GGA-PBEsol run on cubic magnesium lutetium oxide (MgLu₃O) (#221) finished: volume per atom = 20 Å^3/atom
N12 run on trigonal magnesium zinc oxide (MgZn₅O₆) (#156) (remark: doubtful: it includes the strain energy of another functional's geometry) finished: E_form = -1.7 eV/atom
r²SCAN run on tetragonal Ag₂AsPN₄ (#82) (remark: doubtful) finished: hole effective mass (harmonic mean over directions) = 1.482 mₑ
GGA-PBEsol run on tetragonal mercuric telluride (#136) (remark: without LO-TO splitting) finished: highest Γ-point phonon frequency = 140 1/cm [expt.: HgTe (zinc blende, F-43m): highest zone-centre phonon = 116 cm⁻¹ (film, 1.5 K, resonant Raman scattering)]
r2SCAN+rVV10 run on rhombohedral silver titanium fluoride (Ag₃TiF₇) (#160) finished: E_form = -2.3 eV/atom
GGA-PBEsol run on V2Zn2C (R-3m) finished: C33 = 235.0 GPa, C44 = 32.85 GPa, ħω_p (directional average) = 3.017 eV, Drude ħω_p (ab-plane component) = 3.071 eV, c-axis unscreened plasma energy = 2.906 eV, ρ × λ (directional average) = 15.13 10⁻¹⁶ Ω m²
HSE run on orthorhombic CdZn₃SeTeS₂ (#25) (remark: doubtful) finished: hole effective mass (harmonic mean over directions) = 0.339 mₑ
SOGGA run on orthorhombic Y₃Ag₂AuCu₃In₃ (#44) finished: calculated E_gap = 0.0 eV
LDA run on cubic SbRh₃ (#221), (001) in-plane biaxial strain of -1.2% finished: lowest q = 0 optical phonon frequency ν_opt (minus sign if imaginary) = 122.0 1/cm
PET-MAD-S 1.6 (machine-learned potential) run on rhombohedral niobium aluminum carbide (Nb₂AlC) (#166), (0001) in-plane biaxial strain of +1.5% finished: lowest q = 0 optical phonon frequency ν_opt (minus sign if imaginary) = 171.7 1/cm
HSE run on orthorhombic Ti-Rh compound TiRh₂ (#65), (001) in-plane biaxial strain of +0.5% finished: electronic density of states near the Fermi level (within about 0.2 eV) = 0.459 states/eV per atom, strain energy = 0.720 meV atom⁻¹, mean in-plane stress σ_∥ (positive = tensile) = 1.732 GPa
GGA-PBEsol run on cubic sodium lutetium ruthenium hydride (NaLuRuH₆) (#216) finished: volume per atom = 9 Å^3/atom
HSE run on rhombohedral hafnium gallium carbide (Hf₂GaC) (#166), +1.5% uniaxial deformation along [11-20], cell otherwise fixed finished: electronic density of states near the Fermi level (within about 0.2 eV) = 0.233 states/eV per atom, mean carrier speed at the Fermi energy = 6.636 10⁵ m/s, strain energy = 3.512 meV atom⁻¹, uniaxial stress σ (positive in tension) = 4.512 GPa
HSE run on baddeleyite-type TiO2 (P21/c) finished: calculated E_gap = 3.9 eV [expt.: TiO2 (TiO2(B)): band gap = 3.0 eV (n-type)]
r2SCAN+D4 run on rhombohedral indium gallium phosphide (In₅Ga₂P₇) (#160) finished: conduction-band effective mass = 0.18 mₑ
BLYP+D3 run on α-oxygen finished: largest on-site spin moment = 1.000 μ_B
GGA-PBEsol run on tetragonal lithium aluminum iodide (#82), (100) in-plane biaxial strain of -1.5% (remark: without LO-TO splitting) finished: highest Γ-point phonon frequency = 337 1/cm
TPSS run on TiN (P-6m2) (remark: doubtful) finished: magnetic moment = 0.2 μB per atom
rev-vdW-DF2 run on A15 Zr₃Sn (#223) finished: electronic density of states near the Fermi level (within about 0.2 eV) = 1.403 states/eV per atom
rSCAN run on monoclinic CdPb₂HgSTe₃ (#6) (remark: doubtful: the cell and its end members may not have kept one structure) finished: ΔE_mix vs. Pm Cd₃HgSTe₃ and Pm Pb₃HgSTe₃ = 29.95 meV atom⁻¹
HSE06+D3(BJ) run on monoclinic Zn₂SeCl₂ (#12) finished: volume per atom = 20 Å^3/atom
HSE run on tetragonal iron disilicide (#123), [001] axis strained uniaxially by -2% finished: lowest q = 0 optical phonon frequency ν_opt (minus sign if imaginary) = 232.5 1/cm
r²SCAN run on tetragonal hafnium aluminum carbide (HfAlC₂) (#123), [001] axis strained uniaxially by -2.4% finished: calculated E_gap = 0.0 eV
HSE run on tetragonal Fe-Co-Pt compound FeCo₂Pt (#123) finished: electronic density of states near the Fermi level (within about 0.2 eV) = 0.273 states/eV per atom, spin polarisation of the electronic states near the Fermi level = -15.12 %, C11 = 67.54 GPa, C12 = 265.3 GPa, C13 = 192.1 GPa, C33 = 212.3 GPa
GGA-PBEsol run on beta-germanium(IV) nitride, (10-10) in-plane biaxial strain of -2% finished: strain energy = 10.85 meV atom⁻¹, mean in-plane stress σ_∥ (positive = tensile) = -7.142 GPa
r²SCAN run on Sr4SSe3 (R-3m) (remark: without LO-TO splitting) finished: highest Γ-point phonon frequency = 241 1/cm
MS-B86bl run on hexagonal cesium dysprosium sulfide (CsDyS₂) (#194) finished: volume per atom = 30 Å^3/atom
PBEsol+D3(BJ) run on CsKBe2Br6 (Cm), +1.5% biaxial strain in the (100) plane, other dimensions held finished: strain energy = 1.962 meV atom⁻¹, mean in-plane stress σ_∥ (positive = tensile) = 0.727 GPa
r²SCAN run on rhombohedral calcium aluminum arsenide (CaAl₂As₂) (#166), same cell size and shape as CaIn₂As₂ finished: ⟨d_NN⟩ = 2.742 Å, mean distance between the aluminum site and the 4 closest atoms = 2.643 Å
r²SCAN run on Na2AlI3 (Immm) finished: calculated E_gap = 2.0 eV
HSE run on In4PAsSb2 (I-4) finished: calculated E_gap = 0.5 eV
vdW-DF3-opt1 run on tetragonal potassium sodium mercury telluride (KNaHgTe₂) (#119) finished: volume per atom = 32 Å^3/atom